First-principles data

## monoclinic C [#12]
BEEF-vdW results
mean atomic volume: 6.1 Å^3/atom
measured: C (Fd-3m): volume = 5.67 Å³/atom (diffraction)

## trigonal Hf$_3$SnS$_7$Se [#156]
MACE-MPA-0+D3(BJ) (machine-learned potential) results
mean atomic volume: 22.1 Å^3/atom

## monoclinic C$_4$H$_8$CuN$_2$O$_4$ [#14]
rVV10 results
remark: doubtful
average electron effective mass: 4.23 m₀

## hexagonal CsNiBr$_3$ (cesium nickel bromide) [#194]
WC results
magnetic moment: 0.40 μB per atom